perovskite SrVO$_3$
functional: DFT-PBE
atomic volume: 11.6 A^3/atom
lab value: volume = 11.32 Å³/atom (diffraction)

Co$_2$Al$_5$ [P6$_3$/mmc], biaxially strained by +3% in the (0001) plane
functional: DFT-r2SCAN
lattice strain Δd/d$_0$ of the (0001) planes: -1.363 %